Computed values

(010) AlGaLi2O4 surface in #12, 5.8 Å thick film | PBE | calculated bandgap: 3.11 eV
Pb3SnTe4 in #221 | PBE | Hill-averaged shear modulus GH: 24.76 GPa | Hill Young's modulus EH: 61.47 GPa | largest normal-mode wavenumber at the simulation cell's Brillouin-zone center: 78.04 cm⁻¹ | polycrystalline Poisson's ratio ν (Hill average): 0.241 | longitudinal sound velocity vl (polycrystalline): 3.117 km s⁻¹ | transverse wave speed cT in a polycrystalline solid: 1.821 km s⁻¹
LaZrBr2 in R3m, sheet, 1 layer | MACE-MPA-0 (machine-learned potential) (remark: doubtful: it includes the strain energy of another functional's geometry) | ΔHf: -1.08 eV per atom
TiSnS3Se in Pm, sheet, 2 layers | r2SCAN+rVV10 | cleaving energy: 0.30 J/m^2
Sb4Se3Te3 in #6, 2D form, 2-layer | LDA (remark: doubtful) | electron affinity (EA): 4.65 eV
(100) GeSiO4 surface in #31, 8.3 Å thick film | PBE | electron affinity (EA): 5.68 eV
orthorhombic germanium(II) selenide, 2D form, 3-layer | HSE06@PBE | calculated bandgap: 1.39 eV [experiment: GeSe (Pnma): band gap = 1.26 eV (nanostructure, 4 layers, diffuse reflectance)]
W2S5O in #139 | r²SCAN | ΔHf: -0.37 eV per atom
Re2YGeC in #63 | PET-OMat-S (machine-learned potential) | Hill-averaged shear modulus GH: 63.42 GPa | Hill Young's modulus EH: 171.2 GPa | largest normal-mode wavenumber at the simulation cell's Brillouin-zone center: 875.8 cm⁻¹ | polycrystalline Poisson's ratio ν (Hill average): 0.350 | longitudinal sound velocity vl (polycrystalline): 4.969 km s⁻¹ | transverse wave speed cT in a polycrystalline solid: 2.388 km s⁻¹
AlNaSi, film, in (100) orientation,, about 8 Å thick, with tin in place of the outermost aluminum | PBEsol | electron work function: 3.65 eV
GeH in P-3m1, sheet, 2 layers | LDA | direction-averaged hole mass mh (harmonic mean): 0.089 m₀
Zn3CdSe4O12 in P-1 | PBEsol | crystal density: 5.725 g/cm^3 | average nearest-neighbor distance: 1.812 Å | length of lattice vector a: 5.085 Å | unit-cell parameter b: 5.993 Å | lattice constant c: 7.773 Å | mean bond length at the Cd site for 6-fold coordination: 2.315 Å
HfV3O8 in Pmmm | LDA | mean density of states in a window of roughly ±0.4 eV centred on EF: 0.584 states/eV per atom | spin polarization ratio near the Fermi energy: 79.42 % | maximum spin magnetic moment on a single atom: 0.909 μ_B
Al5BO in #5 | PBEsol | ΔHf: -0.35 eV per atom
(110) chalcopyrite CGSe surface in #122, 8.0 Å thick film | PET-OMAD-S (machine-learned potential) | surface formation energy: 0.39 J/m^2
Nb2W2AsP3 in #42, neutral W vacancy, 24-atom supercell | PBEsol | average outward displacement of the defect's nearest neighbors: -0.040 Å | largest host-atom relaxation distance: 0.173 Å